| Crystal | Symmetry | System | Theory | Remark | Result | expt. |
|---|---|---|---|---|---|---|
| B2 NiAl | Pm-3m, cubic | Sn_{Al}, on 1 of 16 sublattice sites | r2SCAN | doubtful: it includes the strain energy of another functional's geometry | ΔE_sub 1.75 eV | - |
| Li4Bi2NbSbO12 | Imm2, orthorhombic | - | LDA | - | conduction-band effective mass 0.62 m0 | - |
| Al4B4N4AsP3 | P-6m2, hexagonal | - | PBE+D4 | doubtful: it includes the strain energy of another functional's geometry | energy of mixing ΔE_mix (reference states: AlBNAs and AlBNP, both in space group P-6m2) -3.495 meV per atom | - |
| GaBN2 | P3m1, trigonal | (11-20) surface, film thickness 8.6 Å | vdW-DF-cx | - | conduction band minimum below the vacuum level 3.02 eV | - |
| β-AuSe | - | - | r2SCAN | - | near-Fermi-level density of states (DOS, window half-width ≈ 0.2 eV) 0.135 states/eV per atom | - |
| GeBi4Te7 | P-3m1, trigonal | I_{Te} (site 2 of 4), on 1 of 21 sublattice sites | rev-vdW-DF2 | - | lattice parameter a 4.419 angstrom; average of the 6 shortest interatomic distances from the doping site 3.414 angstrom | - |
| Pd6GeSi2 | P3, trigonal | neutral Vac_{Si} (site 2 of 2), periodic cell with 27 atoms | PBE | - | near-Fermi-level density of states (DOS, window half-width ≈ 0.4 eV) 0.363 states/eV per atom | - |
| Al2PAs | P3m1, trigonal | neutral As_{Al} (next to 1 As and 3 P), vs. pure elements, 32 atoms/cell | r2SCAN | doubtful: it includes the strain energy of another functional's geometry | formation energy E_f 2.71 eV | - |
| CuTaO3 | Cmcm, orthorhombic | neutral Vac_{O} (2-fold site), periodic cell with 30 atoms | PBE0 | - | calculated widest gap in the density of states around EF 3.123 eV; calculated ε(lowest unoccupied) − ε(highest occupied) 3.123 eV | undoped CuTaO3 (R-3c): band gap = 2.23 eV (powder, diffuse reflectance) |
| SnPtSe4 | C2/m, monoclinic | atomically thin sheet, 1L nanosheet | vdW-DF-cx | - | conduction band minimum below the vacuum level 4.75 eV | - |
| KCaCO3F | P-6m2 | - | PBEsol | - | cell volume per atom 14.1 Å^3/atom | volume = 14.34 Å³/atom (295 K, diffraction) |
| KYS2 | R-3m | As substituting for S, 7.14% As | PBE | - | calculated widest gap in the density of states around EF 1.735 eV; calculated ε(lowest unoccupied) − ε(highest occupied) 0.000 eV | KYS2 (R-3m): band gap = 4.01 eV (doped, band edge in photoluminescence excitation) |
| rutile (TiO2) | - | (110) surface, film thickness 9.6 Å | LDA | - | ⟨dNN⟩ 1.866 angstrom; slab thickness between the outermost nuclei 8.838 angstrom; closest atom–atom distance 1.810 angstrom | - |
| GaP | - | neutral Vac_{Ga}, Ga-rich limit, 32-atom supercell | PBEsol | doubtful: it includes the strain energy of another functional's geometry | formation energy E_f 4.47 eV | - |
| FePtNi2 | Pmmm, orthorhombic | (110) surface, film thickness 6.3 Å | r2SCAN | - | net spin moment 1.24 μ_B/atom | - |
| L10 NiFe | P4/mmm, tetragonal | (110) surface, film thickness 8.9 Å | PBE | - | E_vac − EF 4.57 eV | - |
| SrGaAl2As | P3m1, trigonal | (11-20) surface, film thickness 6.4 Å | r2SCAN | - | surface energy per unit area 0.71 J/m2 | - |
| PtPdMg2 | C2/m, monoclinic | (010) surface, film thickness 9.0 Å | r2SCAN | - | near-Fermi-level density of states (DOS, window half-width ≈ 0.2 eV) 0.408 states/eV per atom | - |
| Cd5ZnSe3Te3 | Cm, monoclinic | - | Stillinger-Weber (force field) | - | bulk modulus B0 51 GPa | - |
| InGa2AlO6 | P1 | - | PBE | - | cell volume per atom 11.4 Å^3/atom | - |
| Li2TaNbO6 | Amm2, orthorhombic | (010) surface, film thickness 13.1 Å | HSE06@PBE | - | calculated band-gap energy 5.39 eV | - |
| Mn4SbAs3 | P-6m2 | - | PET-OMat-S (machine-learned potential) | - | cell volume per atom 17.2 Å^3/atom | - |
| CuAl | P4/mmm, tetragonal | (110) surface, film thickness 8.2 Å | revPBE | doubtful: it includes the strain energy of another functional's geometry | surface energy per unit area 1.00 J/m2 | - |
| B2 WMo | Pm-3m | (110) surface, 11.1 Å film | PBEsol | doubtful: the k-mesh, or the interpolation on it, may be too coarse | near-Fermi-level density of states (DOS, window half-width ≈ 0.2 eV) 0.709 states/eV per atom | - |